Simulation summary

Calculations on tetragonal K₄NaCl₅ (I4/mmm) (at 4 GPa) with PBE yield a mean atomic volume of 26 Å^3/atom.
With PBEsol, we obtain for PtRh2Ni3Al6 (Pmm2) (+1.5% biaxial strain in the (100) plane) a mean atomic volume of 13 Å^3/atom.
With PBEsol, we obtain for rhombohedral Sc₂Y₂AlN₅ (R3m) a mean atomic volume of 12 Å^3/atom.
Calculations on Zr3HfO8 (I-42m) with PBEsol yield a mean atomic volume of 11 Å^3/atom.
Calculations on tetragonal In₂PAs (P4̄m2) with PET-MAD-S 1.6+D3(BJ) (machine-learned potential) yield a mean atomic volume of 27 Å^3/atom.
With PBEsol, we obtain for orthorhombic Ba₂Pt₅Pd₅ (Cmmm) a mean atomic volume of 19 Å^3/atom.
With TPSS, we obtain for tetragonal Sn₂PbSi (P4̄m2) a mean atomic volume of 33 Å^3/atom.
With Tersoff (force field), we obtain for trigonal CSi₃ (P3m1) (-1% biaxial strain in the (0001) plane) a mean atomic volume of 14 Å^3/atom.
Calculations on trigonal In₂AsSb (P3m1) with PBE yield a mean atomic volume of 33 Å^3/atom.
Calculations on calcite-type InBO₃ (-1% biaxial strain in the (0001) plane) with PBEsol yield a mean atomic volume of 10 Å^3/atom. When unstrained InBO3 (R-3c) is measured, the volume is 10.36 Å³/atom (296 K, diffraction).
With SevenNet-l3i5 (machine-learned potential), we obtain for Hg2Mg4Se5Te (P3m1) a mean atomic volume of 29 Å^3/atom.
With PBEsol+U, we obtain for tetragonal MoOS (P4/nmm) (remark: doubtful: it relaxed to a cell whose proportions differ from the given one's by over 8%) a mean atomic volume of 14 Å^3/atom.
With MACE-MPA-0 (machine-learned potential), we obtain for HfNiPb5 (P4/mmm) a mean atomic volume of 26 Å^3/atom.
Calculations on orthorhombic CoSi₂ (Cmce) with GFN1-xTB (tight binding) yield a mean atomic volume of 13 Å^3/atom. As measured, CoSi2 (Fm-3m) has a volume of 12.87 Å³/atom (diffraction).
Calculations on WMoS3Se (P3m1) with PBE+D3(BJ) yield a mean atomic volume of 18 Å^3/atom.
Calculations on rhombohedral Zr₂CN (R3̄m) with PBEsol yield a mean atomic volume of 12 Å^3/atom.
With PBEsol, we obtain for half-Heusler MgPtSb a mean atomic volume of 21 Å^3/atom.
Calculations on InGaS2 (P-6m2) (at 0.5 GPa) with LDA yield a mean atomic volume of 22 Å^3/atom.
With PBEsol, we obtain for tetragonal Al₂PN (P4̄m2) a mean atomic volume of 15 Å^3/atom.
Calculations on InGa3O6 (Cm) (+4.5% biaxial strain in the (010) plane) with GFN1-xTB (tight binding) yield a mean atomic volume of 13 Å^3/atom.
Calculations on tetragonal Ca₂TiVO₆ (P4/mmm) with SevenNet-l3i5 (machine-learned potential) yield a mean atomic volume of 12 Å^3/atom.
Calculations on demicheleite-(Cl) (BiSCl) (Pnma) with MACE-MPA-0+D3(BJ) (machine-learned potential) (remark: doubtful: it relaxed to a cell whose proportions differ from the given one's by over 8%) yield a mean atomic volume of 26 Å^3/atom. When it is measured, the volume is 25.79 Å³/atom (diffraction).
With PBE, we obtain for monoclinic Pt₂Ni₂GeSi₃ (Pm) (+1% biaxial strain in the (100) plane) a mean atomic volume of 14 Å^3/atom.
Calculations on wurtzite SiGe (P63mc) (+3% biaxial strain in the (0001) plane) with GFN1-xTB (tight binding) yield a mean atomic volume of 24 Å^3/atom.